DFT results

Formula	Space group	experiment	Functional	K_0 [GPa]
ScAlO3	R-3	ScAlO3 (Pnma): bulk modulus 218 GPa (isothermal equation of state from diffraction to 5.2 GPa)	MACE-MPA-0+D3(BJ) (machine-learned potential)	203